Simulation summary

crystal, space group, case, theory, remark, result, experiment
CO7SiY2, P-1, -, G0W0@r²SCAN, -, "calculated minimum direct gap minus fundamental gap from G0W0, excluding exciton binding 0.00 eV", -
Al12N24Sc11Tl, Pm, -, r2SCAN, -, calculated energy band gap 3.01 eV, -
La2Se4Sr, I-42d, -, HSE06, -, calculated lowest direct bandgap 2.65 eV; calculated band gap with SOC 2.48 eV, -
Be2Hf2Tl (110) surface, P4/mbm, -, r2SCAN, -, surface energy γ 2.06 J m-2, -
Mg3S16SnZn12 (321) surface, I-43m, -, r2SCAN, perhaps lowered by a distortion, surface energy γ 0.55 J m-2, -
GaNdNi (201) surface, Pnma, no spin, r2SCAN, -, surface energy γ 1.21 J m-2, -
BiGaO6Te, P312, -, HSE06, -, calculated energy band gap 3.59 eV, "band gap 3.49 eV (298 K, UV-vis diffuse reflectance)"
Ni6GeSi, P4/mmm, (112) surface, r2SCAN, -, non-dissociative H2O adsorption energy with the r2SCAN functional -0.45 eV, -
BaV2O6, C222, (011) surface, r2SCAN, may be polar, surface energy γ 0.58 J m-2, -
SnSr2 (111) surface, Pnma, -, r²SCAN+rVV10, -, surface energy γ 0.69 J m-2, -
O4SnZr, Cmmm, -, TASK, -, TASK-calculated energy separation between the lowest direct gap and the fundamental gap 0.00 eV, -
BaI6K4, Cmcm, -, r²SCAN+rVV10, -, enthalpy of formation -1.78 eV atom⁻¹, -
SrAlSiN3, Cc, -, r²SCAN+rVV10, -, enthalpy of formation -1.53 eV atom⁻¹, -
YNb4S8, P63/mmc, -, r2SCAN, -, enthalpy of formation -1.56 eV atom⁻¹, -
Bi2S5Sr2, Pnma, -, r²SCAN+rVV10, -, mean atomic volume 25.9 Å³/atom, -
O4Ti3, I4/mmm, "face: (1 0 0), rich: O", r2SCAN, -, E_surf of the energetically preferred (100) termination in the O-rich limit 1.06 J m-2, -